| crystal | symmetry | theory | remark | volume [Å^3/atom] | experiment |
|---|---|---|---|---|---|
| HgCdSBr | Cmmm | revTPSS | - | 27.4 | - |
| eta-Sn4Au | Ccce | PBEsol | - | 24.9 | Sn4Au (Aea2): volume = 24.84 Å³/atom (diffraction) |
| Al20Ti2La | Fd-3m | r2SCAN | - | 17.1 | volume = 17.52 Å³/atom (298 K, diffraction) |
| Bi3O4Cl | C2/c | vdW-DF2 | - | 20.9 | volume = 18.66 Å³/atom (293 K, diffraction) |
| Cr2ZnO4 | Fd-3m | vdW-DF2 | - | 11.1 | volume = 10.32 Å³/atom (298 K, diffraction) |
| TbRbSe2 | R-3m | revTPSS | - | 30.8 | volume = 30.37 Å³/atom (153 K, diffraction) |
| Cs4Ge(P2Se6)2 | Pca21 | PBE+D3 | - | 31.5 | volume = 32.01 Å³/atom (293 K, diffraction) |
| monoclinic WO2 | - | r²SCANh | - | 11.0 | volume = 11.09 Å³/atom (diffraction) |
| CsCl-type InPd | - | LDA | - | 16.6 | - |
| fct PtFe | - | PBE0 | - | 14.3 | volume = 13.80 Å³/atom (diffraction) |
| Ta2Ba3Se9 | P21/c | r²SCANh | - | 29.3 | volume = 28.37 Å³/atom (273 K, diffraction) |
| rock-salt YS | Fm-3m | MS2 | - | 20.9 | volume = 20.65 Å³/atom (diffraction) |
| tetragonal RbH2PO4 | - | HSEsol | - | 12.8 | RbH2PO4 (Fdd2): volume = 13.04 Å³/atom (diffraction) |
| cotunnite-type BaI2 | - | BEEF-vdW | - | 45.0 | volume = 42.18 Å³/atom (diffraction) |
| antifluorite Mg2Ge | Fm-3m | PBE0 | - | 21.6 | - |
| tetragonal CeC2 | - | MS2 | - | 15.3 | volume = 16.21 Å³/atom (diffraction) |
| PtGd | Pnma | r2SCAN | - | 22.6 | volume = 22.25 Å³/atom (diffraction) |
| A15 GaMo3 | - | BLYP | - | 15.9 | volume = 15.06 Å³/atom (30 K, diffraction) |
| SnF4 | I4/mmm | rVV10 | - | 13.5 | volume = 13.01 Å³/atom (diffraction) |
| tetragonal Fe2B | I4/mcm | PBEsol | - | 8.6 | volume = 9.24 Å³/atom (diffraction) |
| braunite Mn7SiO12 | - | LAK | - | 10.7 | volume = 10.38 Å³/atom (diffraction) |
| orthorhombic ZnSb | Pbca | r2SCAN | - | 24.4 | volume = 24.41 Å³/atom (diffraction) |
| C15 CaAl2 | Fd-3m | r²SCAN+D4 | - | 21.0 | volume = 21.49 Å³/atom (diffraction) |
| GaBr3 | P21/c | BLYP | it relaxed far from the starting structure | 171.9 | volume = 32.76 Å³/atom (diffraction) |